We ran PET-OMat-S (machine-learned potential) on VWFe4 (F-43m) and found that its bulk modulus B0 is 173 GPa.

We ran mBEEF on W2Si3C5 (No. 44) (+1.5% uniaxial strain along [010]) and found that its density of states N(E) averaged over approximately EF ± 0.2 eV is 0.366 states/eV per atom.

When AgGaSe2O8 (No. 12) is calculated with LDA, the effective mass of electrons is 0.40 m_0.

When Ag2HgGeS4 (No. 31) (on the lattice of Ag2HgGeSe4) is calculated with HSE, the onset energy of strong light absorption (abs. coeff. 10/μm) is 2.488 eV, the optical reflectivity at a wavelength of 589 nm is 21.86 %, the index of refraction at 589 nm is 2.704, the imaginary part of the refractive index at 589 nm is 0.350, the index of refraction at 193 nm is 2.263 and the imaginary part of the refractive index at 193 nm is 1.085.

When SbTeBr (P3m1) is calculated with DD-RSH-CAM, the calculated energy gap is 1.27 eV.

Experiment gives CdCr2Se4 (Fd-3m) a density of 5.68 g/cm³ (spinel) and a = 10.755 Å (spinel). We ran GGA-PBEsol on spinel cadmium chromium selenide and found that its ρ is 5.795 g/cm³, its average nearest-neighbor distance ⟨dNN⟩ is 2.529 Å, its lattice parameter along the a axis is 10.69 Å and its ⟨dNN⟩ (Se site, 4-fold coordination) is 2.538 Å.

When Sc3CoIn (P63/mmc) (-2.4% uniaxial strain along [1-100]) is calculated with WC, the calculated energy gap is 0.00 eV.

When Ba3SrNb2O9 (No. 164) (+2.4% uniaxial strain along [11-20], other dimensions held) is calculated with MS-PBEl (remark: doubtful), the direction-averaged hole mass mh (harmonic mean) is 1.890 m_0.

We ran HSE on In4AlP3As2 (No. 119) and found that its calculated energy gap is 1.43 eV.

When CaCoRuSiGe (P4mm) is calculated with r²SCAN, the lattice parameter along the a axis is 4.046 Å, the lattice constant c is 20.09 Å, the ρ is 6.074 g/cm³ and the average nearest-neighbor distance ⟨dNN⟩ is 2.490 Å.

When AuNi2IO6 (No. 146) (on the lattice of AgNi2IO6) is calculated with HSE (remark: doubtful), the calculated energy gap is 0.00 eV.

When CoNi6Cu5 (No. 71) is calculated with r²SCAN, the formation energy per atom is 0.06 eV per atom.

When Sr2AlTaO6 (P4/mmm) (started as P4/mmm (form 2)) is calculated with HSE, the calculated energy gap is 2.48 eV.

When Sn3GeO8 (Pmmm) (+1% biaxial strain in the (010) plane) is calculated with rigid-ion Morse (force field), the atomic volume is 11.5 Å^3/atom.

We ran GGA-PBEsol on Ca2Ir2Pb (No. 71) and found that its formation energy per atom is -0.34 eV per atom.

When TaNbV2Cr2 (Imm2) is calculated with GGA-PBEsol, the formation energy per atom is -0.13 eV per atom.

We ran optB88-vdW on InGaMgO4 (No. 160) (-1.6% biaxial strain in the (0001) plane) and found that its effective mass of electrons is 0.24 m_0.

We ran PET-OMat-S (machine-learned potential) on Nb6V7 (No. 166) and found that its Hill-averaged shear modulus GH is 46.01 GPa, its modulus of elasticity (Hill average) is 126.4 GPa, its C11 is 215.3 GPa, its C12 is 129.7 GPa, its C13 is 140.8 GPa and its C33 is 250.8 GPa.

When CrAu2 (No. 139) is calculated with HSE (remark: doubtful: it includes the strain energy of another functional's geometry), the formation energy per atom is -0.09 eV per atom.

We ran LDA on O (oxygen) (No. 15) and found that its density of states N(E) averaged over approximately EF ± 0.2 eV is 0.167 states/eV per atom and its relative energy vs. the Cmcm polymorph is 156.5 meV per atom.

We ran r2SCAN+D3(BJ) on C14H16Cu2N8S4 (No. 2) (at 1 GPa) and found that its lowest Γ-point phonon frequency excluding acoustic modes (imaginary reported as negative) is 64.89 cm⁻¹.

We ran rMS-RPBEl on CaSnS2 (No. 129) (started as Pmn21) and found that its calculated energy gap is 0.65 eV.

When GeSe (orthorhombic distorted rocksalt, Pnma) is measured, the band gap is 1.1 eV. We ran HSEsol on GeSe (germanium selenide) (No. 216) and found that its calculated energy gap is 0.00 eV.

When V3As2 (No. 83) is calculated with GGA-PBEsol, the net magnetic moment μ is 0.14 μB/atom.

When Sc4AgMg2In (No. 166) is calculated with PET-OMat-S (machine-learned potential), the formation energy per atom is -0.21 eV per atom.

We ran PBEsol+DMFT on CoNiCu3 (Imm2) (+1.8% shear strain between [001] and [010]) and found that its largest screened d-shell local moment in the paramagnetic phase is 1.237 μB, its instantaneous d-shell moment (maximum over sites) is 1.687 μB and its quasiparticle mass enhancement factor m*/mb is 3.467.

When SnSi3C2Ge2 (Cm) (at 3 GPa) is calculated with GGA-PBEsol, the calculated energy gap is 0.00 eV.

Experiment gives unstrained CV2 (Pbcn) a volume of 10.99 Å³/atom (diffraction). We ran PET-MAD-S 1.6 (machine-learned potential) on CV2 (No. 164) (-2.4% uniaxial strain along [0001]) and found that its atomic volume is 10.6 Å^3/atom.

We ran GGA-PBEsol on WCrNi6 (No. 25) (+2% uniaxial strain along [010]) and found that its lattice parameter along the a axis is 4.091 Å, its lattice parameter b is 5.046 Å, its lattice constant c is 4.319 Å, its ρ is 10.95 g/cm³, its average nearest-neighbor distance ⟨dNN⟩ is 2.470 Å and its d_min(Cr–first shell) is 2.466 Å.

When ZrCoGe (No. 62) (+2% uniaxial strain along [010]) is calculated with AM05, the density of states N(E) averaged over approximately EF ± 0.4 eV is 0.744 states/eV per atom.

When La6InGa (P-6m2) is calculated with MS2, the density of states N(E) averaged over approximately EF ± 0.2 eV is 1.206 states/eV per atom.

We ran HSE on AlLu2TaO7 (Cmcm) and found that its calculated minimum direct band gap is 3.338 eV.